Simulation summary

Ag4In (Ccce) by TPSS → electronic DOS in a window of about ±0.2 eV centered on the Fermi energy 0.277 states/eV per atom
rhombohedral Li2TaNbO6 (R-3, #148), biaxially strained by +1% in the (0001) plane by GGA-PBEsol → mean atomic volume 10.7 A^3/atom
trigonal Ba2TiVS6 (P-3m1, #164), biaxially strained by +0.75% in the (0001) plane by optB88-vdW (remark: doubtful) → electronic DOS in a window of about ±0.2 eV centered on the Fermi energy 0.290 states/eV per atom
orthorhombic Si4CGe3 (Amm2, #38), ε_[010] = +0.5%, uniaxial by GGA-PBEsol → longest C bond length in the first coordination shell 2.118 Å, average transverse strain -0.140 %
α-KHF2 (I4/mcm, #140), +1.5% strain along [110], no Poisson relaxation by GGA-PBEsol (remark: without LO-TO splitting) → maximum zone-center phonon frequency (no LO-TO splitting) 1638 cm⁻¹ [measured: unstrained KHF2 (I4/mcm): highest zone-centre phonon = 1450 cm⁻¹ (infrared absorption between 90 and 293 K)]
HfSnS2Se2, sheet by GGA-PBE → work function φ 6.15 eV
monoclinic Si4GeSn3 (Cm, #8), biaxially strained by -4.5% in the (001) plane by SevenNet-0 (machine-learned potential) (remark: doubtful: it relaxed to a cell whose proportions differ from the given one's by over 8%) → E(ε) − E(0) 23.58 meV atom⁻¹, average of the two in-plane principal stresses (tension taken as positive) -3.316 GPa
wurtzite ZnS (P63mc), -1.2% uniaxial strain along [11-20] by PBEsol+D3(BJ) → CBM effective mass 0.18 m0 [measured: unstrained ZnS (P63mc): electron mass = 0.28 m_e (experimental value quoted from Madelung's 1992 compilation)]
trigonal In2GaAlN4 (P3m1, #156), at p = 3 GPa by GGA-PBE → a-axis length 3.343 Å, unit-cell parameter c 11.00 Å, density 5.963 g/cm³, nearest-neighbor distance averaged over all atoms 1.980 Å, shortest Al–neighbor distance in the first coordination shell 1.866 Å, longest Al bond length in the first coordination shell 2.003 Å
SnSi4Ge5 (I-4m2) by GFN1-xTB (tight binding) → lowest zone-center optical phonon frequency (negative if imaginary) 38.38 cm⁻¹
hexagonal CuIn2GeO6 (P-6m2, #187) by MACE-MPA-0 (machine-learned potential) → C44 71.25 GPa
SiSn (F-43m) by GFN1-xTB (tight binding) → K_0 64 GPa
orthorhombic BaSrHfTiO6 (Pmm2, #25) by optB88-vdW → calculated minimum direct band gap 2.719 eV
cubic BaCaMgTeO6 (F-43m, #216) by r²SCAN → mean atomic volume 12.7 A^3/atom
NiO, ultrathin sheet, biaxial in-plane strain ε = -2% by GGA-PBE → work function φ 4.76 eV
orthorhombic Al4PAs3 (Amm2, #38) by GGA-PBEsol → lowest zone-center optical phonon frequency (negative if imaginary) 70.60 cm⁻¹